First-principles data

| formula | symmetry | system | functional | remark | result | experimental value |
|---|---|---|---|---|---|---|
| Ba₂LaAg₃O₆ | P4/mmm, tetragonal | (110)-plane biaxial strain: +4.5%, cell clamped out of plane | GGA-PBEsol | - | mean NN distance 2.272 Å; minimum distance from Ba to its nearest neighbors 2.951 Å; longest Ba–X distance (X = first-shell neighbor) 3.108 Å | - |
| B₂NP | P3m1, trigonal | - | GGA-PBE | - | enthalpy of formation -0.2 eV per atom | - |
| RuNiCu | P3m1, trigonal | in the CoNiCu lattice | GGA-PBEsol | - | mean NN distance 2.430 Å; mean distance between the ruthenium site and the 12 closest atoms 2.488 Å | - |
| ordered Cd₀.₅Zn₀.₅Se | P3̄m1, trigonal | in the CdZnTe₂ lattice | HSE | - | computed band gap Eg 2.0 eV | unstrained Cd0.5Zn0.5Se (alloy, F-43m): band gap 2.1 eV (experimental value quoted from Adachi's 2009 compilation) |
| ordered Zr₀.₅Ti₀.₅O₂ | I4₁/amd, tetragonal | - | GGA-PBE | - | hole eff. mass (directional harmonic avg.) 3.211 m_0 | - |
| WMoSe4 | - | sheet, +0.75% uniaxial strain in its plane, at right angles to a shortest lattice vector | PET-MAD-S 1.6 (machine-learned potential) | - | energy relative to the unstrained structure 0.572 meV/atom; uniaxial stress (tension positive) 0.777 N/m | - |
| MgSn₃O₄ | P4mm, tetragonal | - | PBE+D3(BJ) | without LO-TO splitting | highest Γ-point phonon frequency 628 cm⁻¹ | - |
| Cu2Sb-type Mn₂Sb | - | - | r²SCAN | not the ground state | density of electronic states g(E) within roughly 0.2 eV on either side of the Fermi level 0.596 states/eV per atom; spin polarization near the Fermi level -39.90 %; maximum atom-resolved spin moment 3.957 μ_B | ordered moment 3.87 μB (Cu2Sb type, for Mn, M(II) site) |
| SrCaNi₂O₄ | Pmmm, orthorhombic | - | r²SCAN | - | maximum atom-resolved spin moment 1.300 μ_B | - |
| ordered Sn₀.₂₅Ge₀.₇₅Se | Pm, monoclinic | - | rev-vdW-DF2 | - | enthalpy of formation -0.3 eV per atom | - |
| TiC | P6₃/mmc, hexagonal | under biaxial strain of +2% in the (101̄0) plane | GGA-PBEsol | - | density of electronic states g(E) within roughly 0.2 eV on either side of the Fermi level 0.119 states/eV per atom; energy relative to the unstrained structure 8.650 meV/atom; mean biaxial stress (tension positive) 5.595 GPa | - |
| half-Heusler TaFeSb | F4̄3m, cubic | - | GGA-PBE | - | enthalpy of formation -0.3 eV per atom | - |
| PtCuAl₂ | P4/mmm, tetragonal | - | DFT-LDA | - | density of electronic states g(E) within roughly 0.2 eV on either side of the Fermi level 0.241 states/eV per atom; mean Fermi speed 10.59 10⁵ m/s | - |
| CsH₂PO₄ | P2₁/m, monoclinic | (001)-plane biaxial strain: +1.5%, cell clamped out of plane | HSE06@PBE | - | computed band gap Eg 6.7 eV | - |
| In₂Al₂As₃P | P1, triclinic | - | PBE+D3(BJ) | doubtful: it includes the strain energy of another functional's geometry | relative energy E_rel (reference: Fmm2 ordering) 0.818 meV/atom | - |
| PbCl2-type SnCl₂ | - | under biaxial strain of +3% in the (100) plane | rev-vdW-DF2 | - | longest Sn–X distance (X = first-shell neighbor) 3.371 Å; lattice strain Δd/d0 of the (100) planes -2.423 % | - |
| TiBiFe₂O₆ | R3, rhombohedral | - | GGA-PBEsol | - | enthalpy of formation -1.7 eV per atom | - |
| rutile HfO₂ | - | uniaxially strained by -3% along [100], zero transverse strain | GGA-PBEsol | - | mean NN distance 2.047 Å; minimum distance from O to its nearest neighbors 2.047 Å; longest O–X distance (X = first-shell neighbor) 2.065 Å | - |
| HfCoGe₂Si₂ | R3m, rhombohedral | - | MACE-MPA-0 (machine-learned potential) | - | lowest zone-center optical phonon frequency (negative if imaginary) 90.38 cm⁻¹ | - |
| Ag | - | at a pressure of 9 GPa | SCC-DFTB (tight binding) | - | density of electronic states g(E) within roughly 0.2 eV on either side of the Fermi level 0.315 states/eV per atom; mean Fermi speed 12.14 10⁵ m/s | - |
| CoCu₂Ti | P4mm, tetragonal | - | GGA-PBEsol | - | atomic volume 12 A^3/atom | - |
| ordered Mg₀.₇₅Zn₀.₂₅O | C2/m, monoclinic | under biaxial strain of +1.5% in the (001) plane | optB88-vdW | - | energy relative to the unstrained structure 4.436 meV/atom; mean biaxial stress (tension positive) 4.652 GPa | - |
| EuCaTi2O6 | P4/mmm | - | MACE-MPA-0 (machine-learned potential) | - | atomic volume 12 A^3/atom | - |
| ordered Na₀.₆K₀.₄F | R3̄m, rhombohedral | - | SevenNet-l3i5 (machine-learned potential) | - | elastic constant C44 24.54 GPa | - |
| ordered Ti₀.₂₅Hf₀.₇₅O₂ | C2/m, monoclinic | - | PET-OMAD-S (machine-learned potential) | - | atomic volume 12 A^3/atom | - |
| GeTe | - | 2D form | GGA-PBE | - | mean NN distance 2.731 Å; vertical height h between the lowest and highest atoms 3.040 Å; unit-cell edge length a 4.231 Å; b-axis lattice constant 4.361 Å; mean distance between the tellurium site and the 3 closest atoms 2.826 Å | - |
| MgMnSnO₄ | Imma, orthorhombic | - | r²SCAN | - | computed band gap on the k-point mesh, which may exceed the true gap (0 if below 0.1 eV) 1.40 eV | - |
| InPb₄Te₅ | I4/mmm, tetragonal | - | GGA-PBEsol | - | computed band gap Eg 0.0 eV | - |
| Sr₃Ti₂PbO₉ | P4/mmm, tetragonal | - | SevenNet-l3i5 (machine-learned potential) | - | atomic volume 13 A^3/atom | - |
| W₂MoReTe₈ | Pm, monoclinic | under biaxial strain of +1.6% in the (001) plane | PBE+D3(BJ) | - | density of electronic states g(E) within roughly 0.4 eV on either side of the Fermi level 0.427 states/eV per atom; energy relative to the unstrained structure 5.327 meV/atom; mean biaxial stress (tension positive) 2.228 GPa | - |
| SrTiO3 | P4mm | - | r²SCAN | doubtful | lowest zone-center optical phonon frequency (negative if imaginary) -49.36 cm⁻¹ | - |
| SnSi₅ | Cmc2₁, orthorhombic | - | GFN1-xTB (tight binding) | - | Debye temperature from elastic constants 363.9 K | - |